We ran DFT (LDA) on SrCa2LaIr (space group P4/mmm) and found that its formation energy from the elements is -0.28 eV per atom.
We ran DFT (LDA) on tetragonal YCu₄Zn₂ (space group I4/mmm, #139) and found that its density of states N(E) averaged over approximately E_F ± 0.2 eV is 0.469 states/eV per atom.
We ran DFT (r2SCAN) on monoclinic Ca₃Zn₂P₄ (space group C2/m, #12) and found that its mean Ca–neighbor distance (6 nearest neighbors) is 2.975 Å.
When monoclinic PdTeSe (space group P2₁/c, #14) (+0.8% uniaxial strain along [010]) is calculated with hybrid DFT (HSE06), the theoretical E_g is 0.00 eV.
When orthorhombic HfTi₂O (space group Cmmm, #65) is calculated with OFR2, the formation energy from the elements is -1.52 eV per atom.
We ran AM05 on tetragonal SrCaCd (space group P4/nmm, #129) and found that its density of states N(E) averaged over approximately E_F ± 0.2 eV is 1.079 states/eV per atom.
When rhombohedral CuYTe₂ (space group R3m, #160) is calculated with DFT (r2SCAN), the density is 5.041 g cm⁻³, the average distance from each atom to its closest neighbor is 2.757 Å, the lattice parameter a is 4.450 Å, the cell parameter along the c axis is 23.49 Å and the ⟨d_NN⟩ (Y site, 4-fold coordination) is 2.943 Å.
In the lab, unstrained Li3TaO4 (alloy, Fm-3m) shows a smallest direct gap of 4.95 eV (diffuse reflectance). When monoclinic trilithium tantalate (space group C2/m, #12) (-2% biaxial strain in the (001) plane) is calculated with DFT (r2SCAN), the theoretical smallest direct gap is 3.019 eV.